Simulation summary

1. marcasite-type RuSb2: PET-MAD-S 1.6+D3(BJ) (machine-learned potential) volume 21.2 Å³/atom; vs experimental value: volume = 21.05 Å³/atom (diffraction)
2. stishovite (SiO2): DFT-PBEsol volume 7.9 Å³/atom; vs experimental value: volume = 7.77 Å³/atom (diffraction)
3. InGa3N4 (P3m1, #156): DFT (LDA) volume 12.2 Å³/atom
4. Hf3ZrN4 (C2/m, #12), under uniaxial strain of +1.5% in the [010] direction: DFT-PBEsol volume 11.5 Å³/atom
5. Si3Ge2Sn (P3m1, #156), under uniaxial strain of -0.5% in the [0001] direction: GFN1-xTB (tight binding) volume 24.1 Å³/atom
6. Hf3ZrO8 (P-42m, #111), under uniaxial strain of +1% in the [001] direction: PET-MAD-S 1.6 (machine-learned potential) volume 11.2 Å³/atom
7. MnTe (P63/mmc, #194), under uniaxial strain of -2% in the [11-20] direction: MACE-MPA-0 (machine-learned potential) (remark: not the ground state) volume 23.8 Å³/atom; vs experimental value: unstrained MnTe (Fm-3m): volume = 26.73 Å³/atom (diffraction)
8. InOF (Fddd, #70), +1.5% equibiaxial strain in (010): DFT-PBE volume 13.2 Å³/atom; vs experimental value: unstrained InOF (Fddd): volume = 12.48 Å³/atom (diffraction)
9. Co4Pt3Pd (Pmmm, #47), P = 16 GPa: DFT-PBEsol volume 12.1 Å³/atom
10. fluorite CeO2, +0.5% equibiaxial strain in (111): LAK volume 13.9 Å³/atom; vs experimental value: unstrained CeO2 (Fm-3m): volume = 13.18 Å³/atom (298 K, diffraction)
11. AlSb, +1% equibiaxial strain in (001): DFT-PBE volume 30.6 Å³/atom; vs experimental value: unstrained AlSb (F-43m): volume = 28.86 Å³/atom (diffraction)
12. Sc5AlN6 (C2/m), -2% biaxial strain in the (001) plane: DFT-PBE volume 10.7 Å³/atom
13. CaZn2 (P6/mmm, #191): DFT (LDA) volume 19.9 Å³/atom
14. Ti2CrN3 (Immm), -0.8% biaxial strain in the (001) plane: SevenNet-0 (machine-learned potential) volume 9.2 Å³/atom
15. GeSnSi4N8 (P1, #1), under uniaxial strain of +1.2% in the [100] direction: GFN1-xTB (tight binding) volume 11.2 Å³/atom
16. TbCoGa5 (P4/mmm): PET-OMat-S (machine-learned potential) volume 17.5 Å³/atom
17. Cs2CuInI6 (Fm-3m), at 2 GPa: MACE-MPA-0+D3(BJ) (machine-learned potential) volume 36.3 Å³/atom
18. PbSi7C4Ge4 (P3m1, #156): SevenNet-l3i5 (machine-learned potential) volume 16.7 Å³/atom
19. LiScO2 (P63/mmc, #194): DFT (LDA) volume 12.0 Å³/atom
20. alpha-CsCl, +0.5% equibiaxial strain in (001): DFT (LDA) volume 31.3 Å³/atom; vs experimental value: unstrained CsCl (Pm-3m): volume = 34.84 Å³/atom (diffraction)
21. Ga3Al4P7 (R3m, #160), R3m atomic arrangement with 43% mixed pairs: DFT-PBEsol volume 20.3 Å³/atom
22. HfZrO3Se (Pmm2): MACE-MPA-0+D3(BJ) (machine-learned potential) volume 16.1 Å³/atom
23. Si2GeSn (Cm, #8), +1% equibiaxial strain in (001): DFT-PBE volume 25.6 Å³/atom
24. Pt3PdGe2Si2 (Pm, #6), -0.75% equibiaxial strain in (010): PET-MAD-S 1.6 (machine-learned potential) volume 15.6 Å³/atom
25. Cs4Au6S5 (P31m), +1% uniaxial strain along [0001]: DFT-r2SCAN volume 33.6 Å³/atom; vs experimental value: unstrained Cs4Au6S5 (P31m): volume = 32.04 Å³/atom (diffraction)
26. PbHfO2S (P4/mmm): PET-OMAD-S (machine-learned potential) volume 17.0 Å³/atom
27. Cd2BeS2Se (P3m1): DFT-PBE volume 23.0 Å³/atom
28. Sb8Se3Te (P3m1, #156), -3.6% equibiaxial strain in (0001): DFT-r2SCAN volume 29.4 Å³/atom
29. Sn3Si (P3m1, #156): SevenNet-0 (machine-learned potential) volume 31.8 Å³/atom
30. tetragonal BiOBr, +1.6% equibiaxial strain in (001): MACE-MPA-0+D3(BJ) (machine-learned potential) volume 20.8 Å³/atom; vs experimental value: unstrained BiOBr (P4/nmm): volume = 20.64 Å³/atom (diffraction)
31. Ga4P3As (Amm2, #38), under uniaxial strain of +0.75% in the [100] direction: DFT (LDA) volume 20.3 Å³/atom
32. AuCuInBi (P3m1, #156): PET-OMat-S (machine-learned potential) volume 22.6 Å³/atom